Calculated properties

MoSSe (P63mc), +0.75% biaxial strain in the (0001) plane by PET-MAD-S 1.6+D3(BJ) (machine-learned potential) => cell volume per atom 19.3 Å³/atom
zinc-blende GaP (F-43m) by GGA-PBEsol => cell volume per atom 20.1 Å³/atom [lab value: volume = 20.24 Å³/atom (diffraction)]
ε1-Cu3Ge (Pmmn) by GGA-PBE => cell volume per atom 13.0 Å³/atom
Ge2 Mg1 O5 Pb1 (#156) by rVV10 => cell volume per atom 15.1 Å³/atom